{"formula": "triclinic Sr14Nb6O29", "sg": "P1, No. 1", "xc": "a hybrid's calculation of manganese's light (HSE06 ΔSCF on r2SCAN+U's structure, scaled to measurement)", "photon energy of Mn(II) emission [eV]": 1.886}
{"formula": "tetragonal MgCdZn2Se4", "sg": "I-42m, No. 121", "xc": "a hybrid's calculation of manganese's light (HSE06 ΔSCF on r2SCAN+U's structure, scaled to measurement)", "photon energy of Mn(II) emission [eV]": 2.169}
{"formula": "orthorhombic Mg2CdSeS2", "sg": "Cmc2_1, No. 36", "xc": "a hybrid's calculation of manganese's light (HSE06 ΔSCF on r2SCAN+U's structure, scaled to measurement)", "photon energy of Mn(II) emission [eV]": 2.222}
{"formula": "perovskite KMgF3", "sg": "Pm-3m", "xc": "a hybrid's calculation of manganese's light (HSE06 ΔSCF on r2SCAN+U's structure, scaled to measurement)", "photon energy of Mn(II) emission [eV]": 2.104}
{"formula": "hexagonal Ba3MgSb2O9", "sg": "P6_3/mmc, No. 194", "xc": "a hybrid's calculation of manganese's light (HSE06 ΔSCF on r2SCAN+U's structure, scaled to measurement)", "photon energy of Mn(II) emission [eV]": 2.144}
{"formula": "monoclinic Mg2ZnS3", "sg": "Cc, No. 9", "xc": "a hybrid's calculation of manganese's light (HSE06 ΔSCF on r2SCAN+U's structure, scaled to measurement)", "photon energy of Mn(II) emission [eV]": 2.191}
{"formula": "orthorhombic BaZn2O3", "sg": "Immm, No. 71", "xc": "a hybrid's calculation of manganese's light (HSE06 ΔSCF on r2SCAN+U's structure, scaled to measurement)", "photon energy of Mn(II) emission [eV]": 1.629}
{"formula": "trigonal MgGeTeO6", "sg": "P-31c, No. 163", "xc": "a hybrid's calculation of manganese's light (HSE06 ΔSCF on r2SCAN+U's structure, scaled to measurement)", "photon energy of Mn(II) emission [eV]": 2.093}